compound & symmetry & system & experiment & theory & remark & result \\
\hline
cubic K$_2$ZnMgF$_6$ & Fm$\bar{3}$m & - & - & HSE06 & - & lowest q = 0 optical phonon frequency ν$_{opt}$ (minus sign if imaginary) 79.08 cm-1 \\
hexagonal NiIrLa & P$\bar{6}$m2 & - & - & r²SCAN & - & ρ × λ parallel to the c axis 51.67 10⁻¹⁶ Ω m² \\
triclinic CaBO$_3$ & P1 & - & - & r²SCAN & - & calculated minimum direct energy gap 4.871 eV \\
rhombohedral Al$_5$InN$_4$Sb$_2$ & R3 & - & - & r2SCAN+D3(BJ) & - & electronic DOS in a window of about ±0.4 eV centered on the Fermi energy 0.051 states/eV per atom \\
ordered Ba0.5Ca0.5ZrO3 & #44 & - & - & SevenNet-l3i5+D3(BJ) (machine-learned potential) & - & heat of formation -3.3 eV atom⁻¹ \\
tetragonal B$_7$N$_4$P$_3$ & I$\bar{4}$m2 & - & - & SCAN+rVV10 & - & heat of formation -0.6 eV atom⁻¹ \\
orthorhombic TiAg$_2$Rb$_2$Se$_4$ & C222 & - & - & rVV10 & - & heat of formation -0.9 eV atom⁻¹ \\
tetragonal ZnSr$_2$O$_2$ClBr & I4mm & - & - & r2SCAN+D3(BJ) & - & heat of formation -2.6 eV atom⁻¹ \\
rhombohedral InKCl$_3$ & R3 & - & - & PBEsol & - & harmonic mean of the directional hole effective masses 1.229 m_0; G$_{VRH}$ 6.05 GPa; modulus of elasticity (Hill average) 16.39 GPa; C11 30.50 GPa; C12 18.92 GPa; C13 15.55 GPa \\
monoclinic CdLiRbO$_2$ & C2/m & - & - & PBEsol & - & average volume per atom 16 Å³ per atom \\
orthorhombic SrBa$_2$S$_3$ & Immm & - & - & HSEsol & - & calculated minimum direct energy gap 3.260 eV \\
Li2BaSe2 & P-3m1 & - & - & WC & - & calculated VBM–CBM gap 2.5 eV \\
rhombohedral InSb$_3$SeTe$_5$ & R3m & - & - & r2SCAN+D3(BJ) & - & unit-cell parameter a 4.232 angstrom; lattice parameter c 60.72 angstrom; density 6.332 g/cm3; mean nearest-neighbour distance 2.975 angstrom \\
tetragonal YMg$_2$Si$_2$ & P4/mmm & ε$_{biax}$ = -0.8% in the (001) plane & - & HSEsol & - & average volume per atom 19 Å³ per atom \\
A15 trivanadium silicide & Pm$\bar{3}$n & - & volume = 13.03 Å³/atom (diffraction) & rev-vdW-DF2 & - & average volume per atom 13 Å³ per atom \\
beta-trisilicon tetranitride & - & (0001) biaxial strain, ε$_∥$ = +1.5%, ε$_⊥$ = 0 & - & GFN1-xTB (tight binding) & - & strain energy per atom 7.408 meV atom⁻¹; ⟨σ$_∥$⟩ (tension positive) 6.762 GPa \\
orthorhombic dicalcium cuprate & Immm & uniaxial [100] strain of -3% & - & optB88-vdW & - & electronic DOS in a window of about ±0.2 eV centered on the Fermi energy 0.121 states/eV per atom; strain energy per atom 6.473 meV atom⁻¹; uniaxial tensile stress (negative in compression) -5.554 GPa \\
trigonal Al$_3$CuPd$_2$ & P$\bar{3}$m1 & - & - & r²SCAN & - & phonon resistivity ρ$_{ph}$ perpendicular to c at T = 300 K 6.380 uOhm cm; phonon-limited resistivity along the c axis at 300 K 9.142 uOhm cm; dimensionless electron–phonon coupling λ$_{el}$-ph 0.284; mean free path of electrons at 300 K 19.00 nm \\
monoclinic Zn$_2$Pb$_3$S$_2$Te$_3$ & Cm & - & - & PBEsol & - & G$_{VRH}$ 10.52 GPa; modulus of elasticity (Hill average) 27.67 GPa; Poisson's ratio ν$_H$ in the Hill approximation 0.315; longitudinal acoustic velocity (polycrystalline average) 2.407 km/s; transverse wave speed c$_T$ in a polycrystalline solid 1.250 km/s; Debye temperature from elastic wave velocities 134.7 K \\
orthorhombic Ir$_4$ZrHf$_3$Ca$_2$ & C222 & - & - & r²SCAN & - & average volume per atom 22 Å³ per atom \\
rhombohedral Zn$_3$Mg$_2$S$_4$Te & R3m & - & - & PET-OMAD-S (machine-learned potential) & - & average volume per atom 22 Å³ per atom \\
tetragonal In$_3$P$_2$Sb & I$\bar{4}$m2 & - & - & PBEsol & - & K$_0$ 57 GPa \\
rhombohedral Ta$_2$Ba$_3$O$_8$ & R$\bar{3}$m & - & - & DD-RSH-CAM+SOC & - & calculated VBM–CBM gap 7.7 eV \\
monoclinic Ga$_4$V$_3$Ta & Cm & - & - & HSE06 & doubtful: the cell and its end members may not have kept one structure & formation energy referenced to the Cmcm phases of TaGa and VGa 37.22 meV atom⁻¹ \\